Simulation summary

optB86b-vdW predicts that cubic Sb₂O₃ has a lattice constant a of 11.137 Å. In experiments on it, a = 11.162 Å (cubic). revPBE+D3 gives RbFeMo₂O₈ [P3̄m1, #164] (remark: D3 may have made this false) a NAC-corrected ω_max at Γ of 931 1/cm. PBEsol gives 1T-VSe₂ a heat of formation of -0.73 eV/atom. PBEsol gives EuVO₄ [I4₁/amd, #141] a heat of formation of -2.81 eV/atom. r2SCAN+D3 gives NaYbS₂ [R3̄m, #166] a heat of formation of -1.95 eV/atom. HSEsol gives galena (PbS) [Fm3̄m, #225] a Debye temperature (ΘD) of 240 K. In experiments on it, the Debye temperature is 229 K (from elastic constants). QSGW with the vertex predicts that B3 BeS (single point on the r2SCAN geometry) has a calculated bandgap of 4.97 eV. In the lab, BeS (F-43m) shows a band gap of 5.5 eV. PBEsol with Hubbard-I f levels predicts that EuCdGeSe₄ [Ama2, #40] (structure from r2SCAN with the rVV10 vdW correction) (remark: probably, if the other bands' is wider than in PBEsol) has a calculated bandgap of 1.90 eV. Experimentally, EuCdGeSe4 (Ama2) has a band gap of 2.25 eV (orthorhombic). PBE predicts that ZrIr [Pm-3m] has a heat of formation of -0.79 eV/atom. HSEsol gives Cu₂CoSnS₄ [I4̄2m, #121] a calculated bandgap of 1.69 eV. HSEsol gives Rb₂In₂(Te₄O₁₀)(TeO₃)₂ [P1̄, #2] an average volume per atom of 17.3 Å³/atom. In the lab, it shows a volume of 17.27 Å³/atom (298 K, diffraction). PBE+D3 gives trippkeite CuAs₂O₄ a C33 of 136 GPa, a C44 of 4.2 GPa and a C66 of 23.0 GPa. PBE+D3 predicts that SrFe12O19 [P63/mmc] (remark: D3 may have made this false; without LO-TO splitting) has a highest optical phonon frequency at Γ of 614 1/cm. When SrFe12O19 (hexagonal M-type hexaferrite, P63/mmc) is measured, the highest zone-centre phonon is 734 cm⁻¹ (film, 300 K, Raman). MACE-MPA-0 (a learned potential that was trained on PBE), at its own relaxed structure and not DFT's predicts that Zr₅Ge₃ [P6₃/mcm, #193] has a heat of formation of -0.80 eV/atom. vdW-DF2 gives B2 CoAl [Pm-3m] a total magnetic moment per atom of 0.00 Bohr magnetons per atom. optB86b-vdW predicts that Cr23C6 [Fm-3m] has a lattice constant a of 10.489 Å. Experiment gives Cr23C6 (Fm-3m) a = 10.638 Å (cubic). r2SCAN predicts that K2AgVS4 [Fddd] has a crystal cohesive energy of 3.75 eV/atom. revPBE gives Zn₂MoO₄(TeO₃) [P2₁, #4] a lattice constant a of 5.252 Å, a unit cell dimension b of 8.962 Å, a lattice parameter c of 7.508 Å and a β angle of 100.76 degrees. HSE06+D3 gives tetragonal BaWO₄ (remark: of the electrons alone, at long wavelengths) an optical refractive index of 1.79 and a birefringence of 0.00132. Measurements on it find a refractive index of 1.84 (tetragonal, at 1064 nm). r2SCAN+D4 predicts that AlN [F-43m] has an average volume per atom of 10.3 Å³/atom. Measurements on AlN (P63mc) find a volume of 10.43 Å³/atom (diffraction). optB88-vdW gives chalcopyrite AgGaTe₂ an average volume per atom of 31.4 Å³/atom. When it is measured, the volume is 29.51 Å³/atom (diffraction). vdW-DF2 predicts that alpha-Mn₂SiO₄ (remark: in its own antiferromagnetic order) has a total magnetic moment per atom of 0.00 Bohr magnetons per atom. vdW-DF-cx gives chalcopyrite AgFeSe2 [I-42d] a heat of formation of -0.08 eV/atom. PBE0 predicts that MnBr₂ [P3̄m1, #164] has a lattice constant a of 3.887 Å and a lattice parameter c of 7.188 Å. In experiments on it, a = 3.868 Å (CdI2 type).